ThCr2Si2-type BaPd2As2 [I4/mmm, #139] by r2SCAN+rVV10 -> V/N 20.9 Å^3/atom
lithium barium copper hydride (LiBa2CuH6) [P4/mmm, #123] by HSE06 hybrid DFT -> V/N 12.4 Å^3/atom
KNbOBr4 [C2, #5], no spin by r2SCAN+rVV10 -> V/N 27.1 Å^3/atom
yttrium bromide (YBr3) [R-3, #148] by r2SCAN+rVV10 -> V/N 34.2 Å^3/atom
ZrAu2 intermetallic [I4/mmm, #139] by r2SCAN meta-GGA -> V/N 18.8 Å^3/atom
rhodium indium tin antimonide (Rh3InSnSb) [P-6m2, #187] by r2SCAN meta-GGA -> V/N 19.4 Å^3/atom
double perovskite Ca2TiSiO6 by r2SCAN+rVV10 -> V/N 10.1 Å^3/atom [lab value: volume 10.17 Å³/atom (diffraction)]
Ca3Ag7Ga2 intermetallic [R-3m, #166] by r2SCAN meta-GGA -> V/N 20.9 Å^3/atom
Mg2P2Se6 [R-3] by HSE06+D3 -> V/N 22.4 Å^3/atom [lab value: volume 23.91 Å³/atom (diffraction)]
CuC4N3 [P1, #1] by r2SCAN+D4 -> V/N 13.8 Å^3/atom
SrCuAsN [P4/nmm, #129] by r2SCAN meta-GGA -> V/N 17.1 Å^3/atom
BaTh(BO3)2 [R-3] by r2SCAN meta-GGA -> V/N 15.0 Å^3/atom
RbAsH2 [Pc] by r2SCAN meta-GGA -> V/N 21.3 Å^3/atom
lithium cadmium boride (Li2CdB2) [P-6m2, #187] by r2SCAN meta-GGA -> V/N 13.0 Å^3/atom
RuPdAl2 intermetallic [P4/mmm, #123] by r2SCAN meta-GGA -> V/N 13.5 Å^3/atom
radium iodide (RaI2) [Fm-3m, #225] by r2SCAN+rVV10 -> V/N 49.7 Å^3/atom
Ba2PdTe [R-3m] by HSE06 hybrid DFT -> V/N 39.7 Å^3/atom
CaMnSn intermetallic [P4/nmm, #129] by r2SCAN+rVV10 -> V/N 24.8 Å^3/atom [lab value: volume 25.13 Å³/atom (diffraction)]
rock-salt NbO [Fm-3m, #225] by r2SCAN meta-GGA -> V/N 11.3 Å^3/atom [lab value: NbO (Pm-3m): volume 12.44 Å³/atom (diffraction)]
HfTaB2P [P3m1] by r2SCAN meta-GGA -> V/N 12.2 Å^3/atom
scandium niobium gallium carbide (ScNbGaC) [P63mc, #186] by r2SCAN meta-GGA -> V/N 15.4 Å^3/atom
ScPtGa [Pnma] by r2SCAN meta-GGA -> V/N 17.2 Å^3/atom
calcium selenide (Ca2Se) [R-3m, #166] by DFT (PBE) -> V/N 32.7 Å^3/atom
ZnAl2GeP4 [P2221, #17] by r2SCAN+rVV10 -> V/N 20.1 Å^3/atom